- Tl2InBr4Cl (I4mm): LDA calculated band gap Eg 2.55 eV
- LaPt2As (I-42d, #122): GGA-PBEsol (remark: without LO-TO splitting) highest phonon wavenumber at q = 0 (without LO–TO splitting) 313 cm-1
- Cu3Bi (I4/mmm, #139): r²SCAN E_f 0.31 eV/atom
- Hf6NO (R-3, #148): LAK electronic DOS in a window of about ±0.4 eV centered on the Fermi energy 0.418 states/eV per atom
- CrPd2Ag (P4/mmm, #123), under 16 GPa pressure: GGA-PBEsol (remark: doubtful: differences from other cells or methods may come from unequal k-meshes, smearings or other settings) magnetocrystalline anisotropy energy E_MCA (positive favors an easy axis) -0.002 meV/atom, magnetocrystalline anisotropy constant K (K > 0 for an easy axis) -0.022 MJ/m³
- ZnGa3 (P4/mmm), +1.5% uniaxial strain along [110]: GGA-PBEsol (remark: doubtful) E_strain 1.030 meV/atom
- MgPt2Al (P4/mmm, #123): rSCAN electronic DOS in a window of about ±0.2 eV centered on the Fermi energy 0.277 states/eV per atom, average Fermi velocity 7.522 10⁵ m/s
- Nb5Se2 (I4/mmm, #139): HSE12 electronic DOS in a window of about ±0.2 eV centered on the Fermi energy 0.470 states/eV per atom
- nickel monosilicide (Pmmn, #59), [010], [100] shear strain component = +1.8%: r²SCAN electronic DOS in a window of about ±0.2 eV centered on the Fermi energy 0.259 states/eV per atom, average Fermi velocity 6.124 10⁵ m/s, E_strain 1.487 meV/atom, tangential stress 2.319 GPa
- MnMo7 (P4/mmm), +1.6% biaxial strain in the (100) plane: SevenNet-l3i5 (machine-learned potential) E_strain 4.930 meV/atom, mean biaxial stress (tension positive) 3.111 GPa
- Nb3SeS (Cmcm, #63): r²SCAN+D3(BJ) lattice parameter a 4.741 Å, b-axis length 16.43 Å, c lattice constant 4.751 Å, D_calc 6.997 g/cm3, mean nearest-neighbor separation 2.586 Å
- baddeleyite-type TaNO, under 20 GPa pressure: optB86b-vdW calculated minimum direct band gap 2.070 eV [experiment: TaNO (P21/c) at ambient pressure: smallest direct gap 2.67 eV (powder, optical)]
- Lu2InGa2N5 (I4mm): r²SCAN volume per atom 11.9 Å³ per atom
- AsTe (Fm-3m): r²SCAN volume per atom 25.7 Å³ per atom
- Ga2TeSe (P3m1, #156): vdW-DF (remark: doubtful: the gap is so narrow that the bands may be inverted) electron band mass 0.09 m_0
- Cu7Sn3 (C2/m, #12): MACE-MPA-0 (machine-learned potential) B0 99 GPa